{"formula": "α-quartz-type gallium arsenate", "expt.": "C33 = 103.5 GPa (single crystal, Brillouin spectroscopy), C44 = 30.7 GPa (single crystal, Brillouin spectroscopy), C66 = 19.12 GPa (single crystal, Brillouin spectroscopy)", "xc": "r2SCAN+D3", "C33 [GPa]": 105, "C44 [GPa]": 28.0, "C66 [GPa]": 16.2}
{"formula": "CaAl2Si2O7(OH)2·H2O", "sg": "Cmcm", "expt.": "volume = 8.88 Å³/atom (295 K, diffraction)", "xc": "B3LYP", "average volume per atom [Å^3/atom]": 9.1}
{"formula": "Ni2P", "sg": "P-62m", "xc": "revTPSS", "net magnetization [μB/atom]": 0.00}
{"formula": "cubic Laves phase GdAl2", "expt.": "bulk modulus = 78 GPa", "xc": "r²SCAN", "bulk elastic modulus [GPa]": 82}
{"formula": "MgTe2O5", "sg": "Pbcn", "expt.": "static permittivity = 10.5 (ceramic, at 5.3 GHz)", "xc": "HSE06+D3", "static dielectric constant ε0": 14.4}
{"formula": "BaFe12O19", "sg": "P63/mmc", "expt.": "saturation moment per atom = 0.625 μB (M-type hexaferrite, magnetoplumbite)", "xc": "LAK", "net magnetization [μB/atom]": 0.62}
{"formula": "alpha-scandium", "expt.": "C33 = 106.2 GPa (single crystal, 300 K), C44 = 27.7 GPa (hcp, single crystal, 298 K), C66 = 26.8 GPa (hcp, single crystal, 298 K)", "xc": "revPBE+D3", "C33 [GPa]": 109, "C44 [GPa]": 33.5, "C66 [GPa]": 35.4}
{"formula": "rutile SnO2", "sg": "P42/mnm", "expt.": "shear modulus = 101.7 GPa, Young's modulus = 230 GPa (typical, dense ceramic), Poisson's ratio = 0.29 (single crystal, Voigt-Reuss-Hill average of ultrasonic elastic constants), C11 = 261.7 GPa (cassiterite (rutile structure), 298 K), C12 = 177.2 GPa (single crystal), C13 = 155.5 GPa (single crystal)", "xc": "MS2", "modulus of elasticity in shear (isotropic) [GPa]": 90.5, "isotropic Young's modulus [GPa]": 234, "ν_iso": 0.291, "C11 [GPa]": 230, "C12 [GPa]": 154, "C13 [GPa]": 136}